Computed values

At the GFN1-xTB (tight binding) level, GeSi9C4 in Cm (+1.5% biaxial strain in the (100) plane) shows an electronic density of states near the Fermi level (within about 0.4 eV) of 0.081 states/eV per atom, a strain energy Es of 5.445 meV per atom and a mean in-plane stress σ∥ (positive = tensile) of 3.768 GPa.
According to PBE, orthorhombic Pt3Cu in No. 47 (under uniaxial strain of -1.2% in the [001] direction) has a maximum first-shell bond length around platinum of 2.774 Å.
According to PBE, hexagonal InN ((0001) biaxial strain, ε = -0.75%) has a strain energy Es of 1.299 meV per atom and a mean in-plane stress σ∥ (positive = tensile) of -1.793 GPa.
At the PBE level, hexagonal Mg2Ag3In3 in No. 187 shows a ΔHf of -0.08 eV atom⁻¹.
According to PBEsol, Al3Mn in Pm-3m has a magnetic moment per atom of 0.51 μB per atom.
At the LDA level, rhombohedral AsSbSe3 in No. 160 shows a ΔHf of -0.17 eV atom⁻¹.
At the PBE level, hexagonal Ti3Ni3SiGe2 in No. 189 shows a ΔHf of -0.71 eV atom⁻¹.
In the lab, unstrained AgAuF4 (I4/mcm) shows a volume of 15.12 Å³/atom (diffraction). At the PBEsol level, tetragonal AgAuF4 in No. 140 ((001) biaxial strain, ε = -1%) shows a volume of 14.4 Å³/atom.
At the LDA+U level, monoclinic CaMgZn4As4 in No. 10 ((001) biaxial strain, ε = -1.2%) shows a strain energy Es of 2.774 meV per atom and a mean in-plane stress σ∥ (positive = tensile) of -1.853 GPa.
At the SevenNet-0 (machine-learned potential) level, rhombohedral NaInO2 in No. 166 ((0001) biaxial strain, ε = +1.6%) shows a strain energy Es of 5.065 meV per atom and a mean in-plane stress σ∥ (positive = tensile) of 3.845 GPa.
Experiment gives TaC (Fm-3m) a volume of 11.04 Å³/atom (diffraction). According to r2SCAN+rVV10, rock-salt TaC in No. 225 has a volume of 11.0 Å³/atom.
In the lab, S (orthorhombic, Fddd) shows a bulk modulus of 7.61 GPa. According to LDA, S in Pm-3m has a bulk modulus of 102 GPa.
At the PBE level, tetragonal WAl3 in No. 139 shows an electronic density of states near the Fermi level (within about 0.2 eV) of 0.682 states/eV per atom and a ⟨vF⟩ of 3.723 10⁵ m/s.
According to rigid-ion Morse (force field), monoclinic MgZn5O6 in No. 8 (+3.6% strain along [001], no Poisson relaxation) has a strain energy Es of 8.996 meV per atom and a σ_uniaxial (tensile > 0) of 6.732 GPa.
According to PBEsol, tetragonal Hf2GeSiO8 in No. 82 (remark: doubtful) has a hole effective mass (harmonic mean over directions) of 1.428 m_e.
At the TPSS level, orthorhombic Zr4CN3 in No. 65 shows an electronic density of states near the Fermi level (within about 0.2 eV) of 0.284 states/eV per atom.
According to PBE+D3(BJ), rhombohedral LiYNCl in No. 160 has a ΔHf of -1.70 eV atom⁻¹.
According to PET-OMat-S+D3(BJ) (machine-learned potential), Al4SeS3 in P-6m2 has a volume of 22.1 Å³/atom.
At the PBEsol level, L12 LaPd3 ((001) biaxial strain, ε = -1%) shows a ⟨vF⟩ of 7.396 10⁵ m/s, a strain energy Es of 2.227 meV per atom and a mean in-plane stress σ∥ (positive = tensile) of -2.015 GPa.
When CdCl2 (R-3m) is measured, the volume is 24.94 Å³/atom (diffraction). At the PET-OMAD-S (machine-learned potential) level, CdCl2 in Pnnm shows a volume of 24.4 Å³/atom.
At the PBEsol level, tetragonal MoPd2NiGe2 in No. 115 ((100) biaxial strain, ε = -1.6%) shows a theoretical Eg of 0.00 eV.
Measurements on CaFe2P2 (I4/mmm) find a volume of 14.84 Å³/atom (diffraction). At the r2SCAN level, CaFe2P2 in I4/mmm shows a volume of 14.4 Å³/atom.
According to r2SCAN, In3P2As in Cm (Cm order with 39% unlike pairs) has a ΔHf of -0.37 eV atom⁻¹.
According to PBEsol, Nb6CN2 in P-31m (P-31m order with 67% unlike pairs) has a volume of 13.4 Å³/atom.
According to r2SCAN, Ca2ZrTiO6 in P4/mmm has a hole effective mass (harmonic mean over directions) of 1.459 m_e.
According to r2SCAN, YRuB in P-62m (remark: doubtful: it includes the strain energy of another functional's geometry) has a ΔHf of -0.28 eV atom⁻¹.
According to PET-OMat-S+D3(BJ) (machine-learned potential), rhombohedral WMoS4 in No. 160 ((0001) biaxial strain, ε = +3%) has a volume of 18.3 Å³/atom.
At the rigid-ion Morse (force field) level, tetragonal MgCo4O5 in No. 82 shows an isotropic shear modulus μ (Hill approximation) of 32.38 GPa, a Young's modulus E in the Hill approximation of 89.04 GPa, an elastic constant C11 of 152.4 GPa, an elastic constant C12 of 93.05 GPa, an elastic constant C13 of 110.5 GPa and an elastic constant C33 of 134.9 GPa.
According to LDA, cubic AlGe2TaO6 in No. 225 (pressurized to 5 GPa) has a volume of 10.7 Å³/atom.
At the PBE level, trigonal MnFe2Ni9 in No. 164 ((0001) biaxial strain, ε = +1.5%) shows a volume of 11.4 Å³/atom.
At the PBE level, monoclinic InGa3N4 in No. 6 (remark: doubtful) shows a mean electronic dielectric constant ε∞ of 6.889 and a zero-frequency electronic refractive index (directional average) of 2.625.
At the PBEsol level, tetragonal MnO2 in No. 136 (at the lattice parameters of PtO2) shows a ⟨dNN⟩ of 1.975 Å and a mean bond length between the Mn site and its 6 nearest neighbours of 1.998 Å.